First-principles data

We ran DFT-PBE on the point defect Br$_\text{Cl}$ in LiCl [P3m1] (1/18 substitution) and found that its length of lattice vector a is 3.938 angstrom, its unit-cell edge length c is 6.302 angstrom, its avg. dopant–NN distance (4 neighbors) is 2.519 angstrom and its volume change per atom is 1.163 %. When wurtzite CdO [P63mc] is calculated with DFT-PBEsol, the length of lattice vector a is 3.638 angstrom and the unit-cell edge length c is 5.686 angstrom. We ran DFT-PBEsol on the point defect C$_\text{B}$ in Pd$_3$B [Pnma] (dopant: C, 12.5%) and found that its length of lattice vector a is 5.437 angstrom, its b-axis length is 7.558 angstrom, its unit-cell edge length c is 4.831 angstrom, its avg. dopant–NN distance (6 neighbors) is 2.128 angstrom and its volume change per atom is -0.029 %. We ran PBE+D3(BJ) on NbSSe [P6$_3$mc] and found that its length of lattice vector a is 3.361 angstrom, its unit-cell edge length c is 11.90 angstrom, its density is 5.819 g/cm³, its avg. NN distance r$_{NN}$ is 2.506 angstrom and its average layer-to-layer distance is 5.949 angstrom. When trigonal Te [P3221] is calculated with r2SCAN+D3(BJ), the length of lattice vector a is 4.465 angstrom and the unit-cell edge length c is 5.940 angstrom. Measurements on it find a = 4.457, c = 5.929 Å (trigonal, 300 K). We ran DFT-PBEsol on the point defect Ge$_\text{As}$ in FeLiAs [P4/nmm] (1/8 substitution) and found that its length of lattice vector a is 3.717 angstrom, its unit-cell edge length c is 6.126 angstrom and its avg. dopant–NN distance (4 neighbors) is 2.346 angstrom. We ran r2SCAN+D3(BJ) on orthorhombic Sb2Se3 [Pnma] and found that its length of lattice vector a is 12.02 angstrom, its b-axis length is 3.984 angstrom and its unit-cell edge length c is 11.57 angstrom. When it is measured, a = 11.781, b = 3.977, c = 11.631 Å (powder X-ray diffraction, on the paper's own axes). When W$_2$S$_3$Se [P3m1] is calculated with PBE+D3(BJ), the length of lattice vector a is 6.368 angstrom and the unit-cell edge length c is 12.30 angstrom. We ran DFT-PBEsol on P substituting for S (site 2 of 4) in Zn5S4Se [R3m] (25% P) and found that its length of lattice vector a is 3.786 angstrom, its unit-cell edge length c is 48.00 angstrom, its avg. dopant–NN distance (4 neighbors) is 2.354 angstrom and its volume change per atom is 0.021 %. We ran DFT-r2SCAN on C substituting for N (next to 6 In) in YIn3N4 [Pm-3m] (6.25% C) and found that its length of lattice vector a is 4.742 angstrom, its avg. dopant–NN distance (6 neighbors) is 2.371 angstrom and its volume change per atom is 0.615 %. When Cd2SSe [P4/nmm] is calculated with r2SCAN+rVV10, the length of lattice vector a is 3.927 angstrom and the unit-cell edge length c is 11.07 angstrom. We ran DFT-PBE on Co$_6$ZrGe$_6$ [P$\bar{3}$1m] and found that its length of lattice vector a is 5.066 angstrom and its unit-cell edge length c is 7.771 angstrom.